When rock-salt tin arsenide (+1% uniaxial strain along [001]) is calculated with DFT (PBEsol), the volumetric mass density is 6.853 g/cc, the ⟨dNN⟩ is 2.852 Å, the minimum first-shell distance around Sn is 2.852 Å, the longest Sn–X distance (X = first-shell neighbor) is 2.885 Å and the mean ε_trans is -0.148 %.
We ran PET-OMAD-S (machine-learned potential) on Li2O (Fm-3m) (at 10 GPa) and found that its V/N is 7.2 Å3/atom. When Li2O (Fm-3m) at ambient pressure is measured, the volume is 8.23 Å³/atom (diffraction).
We ran Tersoff (force field) on zinc-blende ZnO (+1.2% biaxial strain in the (001) plane) and found that its lowest optical-branch frequency at the BZ center (negative for an imaginary mode) is 576.7 cm-1.
When trigonal divanadium carbide (P3̄m1, no. 164) (on the lattice of Nb2C) is calculated with DFT (PBEsol), the ⟨dNN⟩ is 2.056 Å and the mean V-site bond distance (CN = 3) is 2.056 Å.